Computed values

formula  space group  case  theory  remark  result  expt.
Zn2SnSiN4  Pmn21  (010) facet, 11.2 Å thick film  hybrid DFT (HSE06)  -  computed smallest direct gap 2.496 eV  -
SiGeC2  Cm  -  HSEsol  -  computed band gap 3.0 eV  -
Hf3Rh2NiGa3  P-62m  (10-10) facet, 6.1 Å thick film  DFT (PBEsol)  doubtful  density of states within about 0.2 eV of the Fermi level 1.012 states/eV per atom  -
Hf3ZrN4  P-6m2  -  DFT (LDA)  -  density of states within about 0.4 eV of the Fermi level 0.249 states/eV per atom  -
Ti2TaCo3  P4/mmm  (101) facet, 11.0 Å thick film  DFT (r2SCAN)  -  surface energy 2.0 J/m²  -
Fe3Ir  Pmmn  (100) facet, 8.0 Å thick film  DFT (LDA)  doubtful: it includes the strain energy of another functional's geometry  surface energy 3.3 J/m²  -
Pt2NiCu3  I41/amd  (001) facet, 5.5 Å thick film  hybrid DFT (HSE06)  doubtful: the cells may be in different spin or electronic states, so their differences needn't come from the stated change  density of states within about 0.2 eV of the Fermi level 0.313 states/eV per atom  -
BeCd2SeTe2  Imm2  (010) surface, 6.4 Å film  hybrid DFT (HSE06)  -  computed smallest direct gap 1.925 eV  -
GaAlP2  C2  neutral P-on-Ga antisite (site 1 of 4), 32-atom cell  DFT (PBEsol)  doubtful  net spin moment of the cell 0.242 μB; largest spin moment on one atom 0.033 μB  -
ZrCoNiIn  F-43m  -  r2SCAN+rVV10  -  magnetic moment 0.5 μB per atom  -
CaCu6Si2  P4/mmm  neutral Si-on-Cu antisite (6-fold site), 36-atom cell  DFT (r2SCAN)  -  density of states within about 0.4 eV of the Fermi level 0.283 states/eV per atom  -
HfTi2SiO8  Imm2  -  hybrid DFT (HSE06)  -  computed band gap 3.4 eV  -
Zr3Au2Zn4  C2/m  -  DFT (PBEsol)  without LO-TO splitting  highest zone-center phonon 215 cm⁻¹  -
FeCo5  P-3m1  (10-10) facet, 10.2 Å thick film  hybrid DFT (HSE06)  doubtful: the cells may differ in a second way, such as a distortion that only some of them made, so their differences needn't come from the stated change  magnetic moment 2.1 μB per atom  -
BaIrCu  C2/m  (100) surface, 5.3 Å film  DFT (PBEsol)  -  work function 2.4 eV  -
SrCaZn2Si2  P-3m1  (11-20) facet, 8.4 Å thick film  BEEF-vdW  doubtful: it includes the strain energy of another functional's geometry  surface energy 1.0 J/m²  -
SrCa2Zn3  P4/mmm  (110) surface, 7.8 Å film  DFT (r2SCAN)  -  surface energy 0.7 J/m²  -
In2Ga6Se7S  Cm  -  vdW-DF3-opt1  -  computed smallest direct gap 0.730 eV  -
YPtSn  P-62m  -  DFT (PBEsol)  without LO-TO splitting  highest zone-center phonon 190 cm⁻¹  -
MnCr2S4  P-1  -  hybrid DFT (HSE06)  -  computed widest gap near the Fermi level 1.627 eV; computed gap between filled and empty levels 1.627 eV; largest spin moment on one atom 4.303 μB  MnCr2S4 (Fd-3m): ordered moment 4.7 μB (powder, for Mn, 4.2 K, neutron diffraction)
Mn2Fe2Ni  Cm  -  HISS  -  density of states within about 0.4 eV of the Fermi level 0.625 states/eV per atom  -
Ba8V7O22  R-3m  Ti substituting for V (site 4 of 4), 1 in 7  DFT (r2SCAN)  doubtful: the average over energy may be far from the value at the Fermi level itself, and can even change the other way  density of states within about 0.4 eV of the Fermi level 0.145 states/eV per atom  -
Hf2FeCu  P4/mmm  (110) facet, 6.6 Å thick film  HSE12  doubtful  density of states within about 0.2 eV of the Fermi level 0.489 states/eV per atom  -
TaP  I41md  -  hybrid DFT (HSE06)  -  computed gap between filled and empty levels 0.124 eV  -